Calculated properties

skutterudite RhSb3 by rev-vdW-DF2 => stiffness matrix element C33 178 GPa, stiffness matrix element C44 45.9 GPa, stiffness matrix element C66 45.9 GPa
barium yttrium indium selenide (Ba2YInSe5) in Cmc21, on the r2SCAN+rVV10 structure by G0W0@r²SCAN, plus r²SCAN's shift by spin-orbit coupling => theoretical energy gap 2.4 eV [expt.: band gap = 2.31 eV (powder, diffuse reflectance)]
tetragonal BiOBr by PBE+D3 => a 3.935 Å, unit cell dimension c 8.141 Å [expt.: a = 3.915, c = 8.076 Å (tetragonal)]
Heusler Mn2VAl in Fm-3m by MS2 => heat of formation -0.4 eV/atom
B2 TlBr, on the r2SCAN+rVV10 structure by r²SCAN+rVV10 with independent particles and G0W0's gap, where absorption reaches 1 per μm => theoretical optical band gap 3.29 eV [expt.: band gap = 2.8 eV]
hexagonal perovskite Ba5Ta4O15 by r2SCAN meta-GGA => heat of formation -3.3 eV/atom
zinc molybdenum oxide (Zn2Mo3O8) in P63mc by optB86b-vdW => theoretical energy gap 1.7 eV [expt.: band gap = 1.9 eV]
hexagonal CrSi2 by RPBE => heat of formation -0.3 eV/atom [expt.: formation enthalpy = -77.4 kJ/mol (298.15 K)]
mercury indium sulfide (HgIn2S4) in Fd-3m, on the r2SCAN structure by HISS => theoretical energy gap 1.9 eV [expt.: band gap = 2.0 eV (spinel, 300 K, direct, optical)]
zirconium iodide (ZrI3) in Pmmn by B3LYP (remark: it relaxed far from the starting structure) => theoretical direct band gap 1.77 eV
Nd10OSe14 in I41/acd by DFT (PBEsol) => volume 25 Å³/atom [expt.: volume = 25.10 Å³/atom (293 K, diffraction)]
gadolinium boride (GdB6) in Pm-3m by vdW-DF2 => heat of formation -0.5 eV/atom
Ba(N3)2 in P21/m by HSE06+D3 (remark: of the electrons alone, at long wavelengths) => refraction index 1.70, Δn 0.314
rutile GeO2 in P42/mnm by PBEsol, Reuss's bound at 300 K, on the crystal relaxed again in that => bulk modulus B0 209 GPa [expt.: bulk modulus = 259 GPa (single crystal, ultrasonics)]
fluorite-type BaF2 by DFT (PBEsol) => stiffness matrix element C33 96.0 GPa, stiffness matrix element C44 26.1 GPa, stiffness matrix element C66 26.1 GPa [expt.: C44 = 25 GPa (cubic, single crystal, 298 K, adiabatic)]
Ga2Sn2S5 in Pna21 by optB86b-vdW => volume 23 Å³/atom [expt.: volume = 23.33 Å³/atom (diffraction)]
δ-MoN in P63mc by MS2 => stiffness matrix element C33 781 GPa, stiffness matrix element C44 275 GPa, stiffness matrix element C66 183 GPa
Eu in Im-3m by vdW-DF3-opt2 (remark: in its own antiferromagnetic order) => net magnetic moment μ 0.0 μ_B/atom
alpha-GeSe, on the r2SCAN+rVV10 structure by G0W0@PBE => theoretical energy gap 1.4 eV [expt.: band gap = 1.2 eV (optical)]
cubic SrGeO3 by r²SCAN+D3 => volume 11 Å³/atom [expt.: SrGeO3 (C2/c): volume = 15.91 Å³/atom (293 K, diffraction)]
thorium selenide (Th2Se5) in Pbcn, on the r2SCAN structure by r²SCAN with independent particles and HSE06's gap, where absorption reaches 1 per μm => theoretical optical band gap 1.42 eV
Ba3Tb2P4S16 in Pbcn, on the r2SCAN structure by HSE06 hybrid DFT (remark: 4f levels left out) => theoretical energy gap 3.4 eV
2H-SnS2 in P-3m1 by revPBE+D3, Reuss's bound, as under hydrostatic pressure => bulk modulus B0 36 GPa [expt.: bulk modulus = 29 GPa (berndtite, single crystal, linear P-V fit to 5 GPa, static compression)]
elpasolite Cs2AgSbCl6 by HSE06+D3 => a 10.603 Å [expt.: a = 10.713 Å (powder X-ray diffraction)]
hexagonal YMnO3 in P63cm by HSEsol => spin contribution to the Mn magnetic moment 3.20 Bohr magnetons [expt.: ordered moment = 3 μB (hexagonal P6_3cm, for Mn, approximate value, below Neel temperature, neutron diffraction)]
lacunar spinel GaMo4S8 in F-43m by revPBE+D3 => heat of formation -0.9 eV/atom
barium gadolinium indium selenide (Ba2GdInSe5) in Cmc21 by vdW-DF-cx => a 4.277 Å, lattice parameter b 18.652 Å, unit cell dimension c 13.187 Å [expt.: a = 4.269, b = 18.79, c = 13.269 Å (153 K, diffraction, on the paper's own axes)]
La10OSe14 in I41/acd by optB88-vdW => volume 27 Å³/atom [expt.: volume = 26.52 Å³/atom (153 K, diffraction)]
matlockite-type BaClF in P4/nmm by revPBE+D3 => rigidity modulus μ of the isotropic aggregate 18.7 GPa, E (polycrystalline average) 48.6 GPa, orientation-averaged Poisson's ratio 0.303, stiffness matrix element C11 66.7 GPa, stiffness matrix element C12 23.1 GPa, stiffness matrix element C13 31.9 GPa [expt.: C11 = 71.9 GPa (sound velocities), C12 = 28.2 GPa (sound velocities), C13 = 31.9 GPa (sound velocities)]
L12 CrPt3 in Pm-3m by BEEF-vdW, with its ensemble's spread => heat of formation -0.2 eV/atom
brucite Mg(OH)2 in P-3m1 by B3LYP (remark: without LO-TO splitting) => highest-frequency Γ mode without LO–TO splitting 3872 cm^-1 [expt.: highest zone-centre phonon = 3650 cm⁻¹ (layered 1T brucite type, Raman spectroscopy)]
CoB in Pnma by vdW-DF-cx => heat of formation -0.4 eV/atom